Computed values

As measured, CaMg2Bi2 (P-3m1) at ambient pressure has a thermal conductivity of 2.91 W/(m K) (polycrystal, 295 K, less the electrons' part, measured total less Wiedemann-Franz electronic part). As measured, CaMg2Bi2 (P-3m1) at ambient pressure has a thermal conductivity of 2.9 W/(m K) (polycrystal, 302 K, less the electrons' part).
Task: estimate the PBEsol result for CaMg2Bi2 (space group P-3m1) (at 1 GPa).
Answer: frequency of the lowest Γ-point optical mode (negative values denote imaginary frequencies) 57.90 cm-1, average κL at 300 K 4.761 W/m-K, lattice thermal conductivity perpendicular to the c axis at 300 K 4.534 W/m-K, c-axis phonon thermal conductivity κph at T = 300 K 5.216 W/m-K and isotropic average of the lattice thermal conductivity tensor at 300 K in the absence of isotopic disorder 4.782 W/m-K